First-principles data

Crystal; Space group; System; Theory; Remark; Result; observed
trigonal SiSn; #156; -; DFT-PBE; -; volume 27.9 Å³ per atom; -
monoclinic WZrSi4; #12; on the lattice of NbWSi4; WC; -; density of states within about 0.2 eV of the Fermi level 0.320 states/eV per atom; -
rhombohedral Sn2Rb2O3; #166; -; DFT-PBE; doubtful: the differences between the cells may be largely numerical noise or rounding; mean electron effective mass 0.33 electron masses; -
orthorhombic Al3GaAs4; #38; -1.5% uniaxial strain along [100]; DFT-PBEsol; -; "lattice constant a 3.953 Å; lattice constant b 8.025 Å; lattice constant c 11.41 Å; density 4.131 g/cm³; mean distance to the nearest neighbour 2.445 Å; shortest distance from Ga to its first shell of neighbours 2.446 Å"; -
monoclinic SiO2; #9; -; PBE+D3; -; mean electron effective mass 0.83 electron masses; SiO2 (amorphous): electron mass 0.5 m_e (film, tunnelling effective mass, thermally grown thin oxide, Fowler-Nordheim tunnelling)
hexagonal MnS; #194; -; DFT (LDA); -; net magnetic moment 0.00 μB per atom; -
tetragonal PdK2Br4; #123; -; DFT-PBEsol; without LO-TO splitting; highest zone-center phonon frequency 258 cm⁻¹; highest zone-centre phonon 260 cm⁻¹ (vibrational spectroscopy)
zincblende ZnS; #216; -; MACE-MPA-0+D3(BJ) (machine-learned potential); -; energy relative to the P3m1 structure -1.83 meV/atom; -
monoclinic InSc3N4; #11; +0.75% uniaxial strain along [100]; DFT (r2SCAN); -; "hole mass (harmonic mean over directions) 0.567 m_e; energy relative to the unstrained cell 0.626 meV/atom; uniaxial stress, positive in tension 2.553 GPa"; -
BaLaGaO4; I4mm; -; DFT-PBE; without LO-TO splitting; highest zone-center phonon frequency 552 cm⁻¹; -
BiTaO4; I41/amd; -; DFT-PBEsol; -; volume 15.7 Å³ per atom; BiTaO4 (Pnna): volume 13.72 Å³/atom (diffraction)
tetragonal LaH2F; #123; -; DFT-PBEsol; -; "density 2.719 g/cm³; mean distance to the nearest neighbour 2.302 Å; lattice constant a 4.607 Å; lattice constant c 4.602 Å; mean distance from the La site to its 6 nearest neighbours 2.303 Å"; -
orthorhombic NiCo5Fe6; #47; -1.6% uniaxial strain along [010]; DFT-PBE; -; net magnetic moment 2.17 μB per atom; -
Mn5NiSnGe; Amm2; -1% uniaxial strain along [001]; MACE-MPA-0 (machine-learned potential); -; "energy relative to the unstrained cell 0.578 meV/atom; uniaxial stress, positive in tension -1.379 GPa"; -
monoclinic Li2NaF3; #10; +1% biaxial strain in the (010) plane, other dimensions held; DFT-PBEsol; -; "energy relative to the unstrained cell 0.395 meV/atom; mean in-plane stress, positive in tension 1.461 GPa"; -
orthorhombic AlB3P4; #25; -; rev-vdW-DF2; -; volume 17.3 Å³ per atom; -
rhombohedral CrTlS2; #166; -; PET-OMat-S (machine-learned potential); not the ground state; volume 22.4 Å³ per atom; CrTlS2 (R3m): volume 19.80 Å³/atom (diffraction)
orthorhombic Sn2Ag5Hf; #25; +2% biaxial strain in the (100) plane; revTPSS; -; density of states within about 0.2 eV of the Fermi level 0.400 states/eV per atom; -
trigonal SnHfS2Se2; #156; on the lattice of TiSnS2Se2; PBE+D3(BJ); doubtful: the gap is so narrow that the bands may be inverted; hole mass (harmonic mean over directions) 0.304 m_e; -
orthorhombic BN; #42; +1.2% uniaxial strain along [100]; hybrid DFT (HSE06); -; calculated smallest direct gap 5.882 eV; BN (hexagonal (h-BN), P63/mmc): smallest direct gap 6.4 eV (film, 300 K, photocurrent spectroscopy)
Mn2V2Ta2O9; P-3c1; -; DFT (r2SCAN); -; net magnetic moment 0.00 μB per atom; -
MoWO6; -; 2D form, -1.2% uniaxial strain along a shortest lattice vector; HSE06@PBE; doubtful; ionization potential 9.33 eV; -
trigonal Al3Ni2Rh; #164; -; SevenNet-l3i5 (machine-learned potential); without LO-TO splitting; highest zone-center phonon frequency 316 cm⁻¹; -
tetragonal NiCo2Fe; #123; +3.6% biaxial strain in the (001) plane; DFT-PBEsol; -; "lattice constant a 2.532 Å; lattice constant c 6.759 Å; density 8.903 g/cm³; mean distance to the nearest neighbour 2.456 Å; shortest distance from Fe to its first shell of neighbours 2.474 Å; longest distance from Fe to its first shell of neighbours 2.532 Å"; -
CuO; P63/mmc; at 1.5 GPa; DFT-PBE; doubtful; density of states within about 0.4 eV of the Fermi level 0.941 states/eV per atom; -
CsMoH3; Pm-3m; -; DFT-PBEsol; -; net magnetic moment 0.60 μB per atom; -
BCT-ZnO; -; +2% biaxial strain in the (001) plane; DFT-PBEsol; doubtful; "lowest optical phonon at the zone centre (negative if imaginary) 59.00 cm⁻¹; mean electronic relative permittivity 5.551; long-wavelength refractive index (mean over directions) 2.356"; "unstrained ZnO (P63mc): electronic permittivity 3.7 (optical frequencies); unstrained ZnO (zincite, P63mc): refractive index 2.013 (at 589 nm)"
alpha-LiGaO2; R-3m; +2.4% uniaxial strain along [11-20], other dimensions held; PBE0@PBE; -; calculated band gap 6.15 eV; unstrained LiGaO2 (orthorhombic, Pna21): band gap 5.6 eV
Ba2LaTaO6; R-3; +1% biaxial strain in the (0001) plane; DFT-PBE; -; mean electron effective mass 0.79 electron masses; -
rhombohedral ScBiO3; #161; on the lattice of BiFeO3; DFT-PBE; -; calculated smallest direct gap 3.106 eV; -
tetragonal GaInCu2Se4; #121; +2.25% uniaxial strain along [001], other dimensions held; AM05; -; calculated band gap 0.00 eV; -
monoclinic MoCrNaS4; #10; -; PET-OMat-S (machine-learned potential); without LO-TO splitting; highest zone-center phonon frequency 358 cm⁻¹; -